[PBEsol] Sr₂GeO₄ (I4/mmm), +2% biaxial (001) strain at constant perpendicular cell length: calculated band gap = 2.5 eV
[SOGGA] akimotoite (MgSiO₃) (R3̄), uniaxial strain ε = +4.5% along [0001]: volume = 9 Å³/atom [experiment: unstrained MgSiO3 (R-3): volume = 8.75 Å³/atom (diffraction)]
[HISS] A-type Gd₂O₃, -3.6% biaxial (101̄0) strain at constant perpendicular cell length: lowest optical phonon at the zone centre (negative if imaginary) = 119.5 cm⁻¹
[r²SCAN+rVV10+SOC] YCuPb5 (P4/mmm): volume = 27 Å³/atom
[LDA] Ba2CuAuO4 (P4/mmm): density of states within about 0.2 eV of the Fermi level = 0.749 states/eV per atom, largest spin moment on one atom = 0.001 μB
[PET-OMat-S+D3(BJ) (machine-learned potential)] AgHg₂AlSe₃S (Cm) (remark: without LO-TO splitting): highest zone-center phonon = 408 cm-1
[PBEsol] PtZn₂Cu (Cmmm): formation energy = -0.3 eV/atom
[rVV10] Nb2SnSe6 (P-3m1) (remark: without LO-TO splitting): highest zone-center phonon = 268 cm-1
[PBEsol] WMoAl2 (Cmmm) (remark: without LO-TO splitting): highest zone-center phonon = 380 cm-1
[TM] InAuZrCl₆ (P3m1): electron effective mass = 0.57 m_e
[r2SCAN] Sc₂SSeH₂ (P3̄m1) (remark: doubtful): mean electronic relative permittivity = 10.15, long-wavelength refractive index (mean over directions) = 3.186
[GFN1-xTB (tight binding)] α-Sn (Fd3̄m): volume = 34 Å³/atom [experiment: volume = 34.19 Å³/atom (diffraction)]
[PBEsol] MgYAu2Cd2 (P-3m1): volume = 21 Å³/atom
[SCAN+rVV10] Ba₂SrCaSe₄ (Cmmm): hole mass (harmonic mean over directions) = 0.474 m_e, energy of mixing from Ba3CaSe4 and Sr3CaSe4 in the Cmmm structure = 35.33 meV/atom
[PBEsol+DMFT] Co₂FeAl (Fm3̄m), uniaxial strain ε = -2.4% along [001]: calculated band gap = 0.0 eV
[PBEsol] Sc₂Sn₂O₇ (C2/m): volume = 14 Å³/atom